{"formula": "MoN (molybdenum mononitride)", "sg": "I4/mmm", "xc": "PBE+rVV10L", "mean atomic volume [Å3/atom]": 11.7, "measured": "MoN (P63mc): volume = 10.01 Å³/atom (diffraction)"}